Computed values

Q: What does DFT (r2SCAN) give for BeCu2SnSe2S2 (space group C2)?
A: The volume per atom is 19.9 A^3/atom.

Q: What does HSE06+D3 give for InBr3 (space group C2/m)?
A: The volume per atom is 32.6 A^3/atom.
Experimentally, it has a volume of 30.33 Å³/atom (diffraction).

Task: estimate the SG4 result for rhombohedral rhenium triboride (space group R-3m).
Answer: volume per atom 9.0 A^3/atom

Task: estimate the DFT (r2SCAN) result for rhombohedral Ge4SSeTe2 (space group R3m) (at a pressure of 6 GPa).
Answer: volume per atom 22.0 A^3/atom

Task: estimate the hybrid DFT (HSE06) result for cubic scandium nitride (+1.5% biaxial strain parallel to (110)).
Answer: volume per atom 11.6 A^3/atom
In experiments on unstrained ScN (Fm-3m), the volume is 10.94 Å³/atom (diffraction).

Q: What does DFT (PBEsol) give for BaCu2GeS4 (space group P3121)?
A: The volume per atom is 21.0 A^3/atom.
As measured, BaCu2GeS4 (P31) has a volume of 21.65 Å³/atom (diffraction).

Q: What does DFT (PBEsol) give for GaB2NP2 (space group P3m1)?
A: The volume per atom is 11.7 A^3/atom.

Task: estimate the BLYP+D3 result for MgO (space group P42/mnm) (-1.5% uniaxial strain along [110]).
Answer: volume per atom 12.8 A^3/atom
When unstrained MgO (Fm-3m) is measured, the volume is 9.44 Å³/atom (diffraction).

Task: estimate the DFT (PBEsol) result for MnP-type WP (space group Pnma) (+1% biaxial strain in the (010) plane).
Answer: volume per atom 14.4 A^3/atom
Experiment gives unstrained WP (Pnma) a volume of 14.39 Å³/atom (diffraction).

Task: estimate the DFT (r2SCAN) result for hexagonal BaCaBO3F (space group P-6).
Answer: volume per atom 14.9 A^3/atom

Task: estimate the DFT (r2SCAN) result for rock-salt CdS (space group Fm-3m) (+0.5% uniaxial strain along [110]).
Answer: volume per atom 20.4 A^3/atom
As measured, unstrained CdS (F-43m) has a volume of 24.81 Å³/atom (diffraction).

Task: estimate the HSE06+D3(BJ) result for trigonal Sn2SiS3Se3 (space group P3m1).
Answer: volume per atom 21.6 A^3/atom

Task: estimate the rev-vdW-DF2 result for BaPtInSn2 (space group Imm2) (-0.8% biaxial strain in the (001) plane).
Answer: volume per atom 28.0 A^3/atom

Task: estimate the BLYP result for Ni6BSn2 (space group Fm-3m).
Answer: volume per atom 13.2 A^3/atom

Q: What does DFT (PBEsol) give for tetragonal SrBrCl (space group P4/nmm) (periodic 1/1 multilayer)?
A: The volume per atom is 30.0 A^3/atom.

Q: What does DFT (r2SCAN) give for orthorhombic barium zincate (space group Cmcm)?
A: The volume per atom is 15.5 A^3/atom.
In experiments on BaZnO2 (P3121), the volume is 16.84 Å³/atom (diffraction).

Task: estimate the GFN1-xTB (tight binding) result for orthorhombic ordered Sn0.2Ge0.8 (space group Imma) (+2.4% biaxial strain parallel to (100)).
Answer: volume per atom 26.3 A^3/atom

Q: What does DFT (PBEsol) give for cubic Fr2LuInI6 (space group Fm-3m)?
A: The volume per atom is 47.2 A^3/atom.

Task: estimate the hybrid DFT (HSE06) result for Ti2Al5Ag (space group Amm2).
Answer: volume per atom 15.9 A^3/atom

Q: What does DFT (r2SCAN) give for rhombohedral In2Al3N4Sb (space group R3m)?
A: The volume per atom is 15.9 A^3/atom.

Q: What does DFT (LDA) give for monoclinic Sn2Pb2S2TeSe (space group Pm) (uniaxial strain ∥ [100]: -1.2%)?
A: The volume per atom is 26.5 A^3/atom.

Q: What does MACE-MPA-0 (machine-learned potential) give for tetragonal Sr2Ca2Ru4SiGe3 (space group I4mm) (+0.8% biaxial strain parallel to (001))?
A: The volume per atom is 22.3 A^3/atom.

Q: What does r2SCAN+SOC give for rhombohedral SrPtZn2 (space group R3m)?
A: The volume per atom is 22.5 A^3/atom.

Q: What does DFT (LDA) give for tetragonal TlInCd2F4Cl2 (space group I4mm) (at a pressure of 4 GPa)?
A: The volume per atom is 18.2 A^3/atom.

Task: estimate the DFT (r2SCAN) result for monoclinic SnPbSeTe (space group C2).
Answer: volume per atom 31.9 A^3/atom

Task: estimate the DFT (LDA) result for Ag2TiSTe2 (space group Cmc21) (remark: doubtful: a reported test of magnetic order or of stability may not show what is said of it).
Answer: volume per atom 22.1 A^3/atom

Task: estimate the rVV10 result for tetragonal ordered Sn0.5Ge0.5O (space group P4mm).
Answer: volume per atom 16.8 A^3/atom

Q: What does PET-MAD-S 1.6 (machine-learned potential) give for trigonal Cs3NaMoWO8 (space group P3m1)?
A: The volume per atom is 20.5 A^3/atom.

Q: What does DFT (r2SCAN) give for monoclinic BePbSn2Te4 (space group P2/m)?
A: The volume per atom is 30.0 A^3/atom.

Q: What does SevenNet-l3i5 (machine-learned potential) give for tetragonal CrPt4 (space group I4/m) (remark: not the ground state)?
A: The volume per atom is 15.1 A^3/atom.

Task: estimate the PET-OMAD-S (machine-learned potential) result for tetragonal YAuCu (space group I4mm).
Answer: volume per atom 18.7 A^3/atom

Task: estimate the DFT (PBEsol) result for cubic NaLiAgAs (space group F-43m).
Answer: volume per atom 17.2 A^3/atom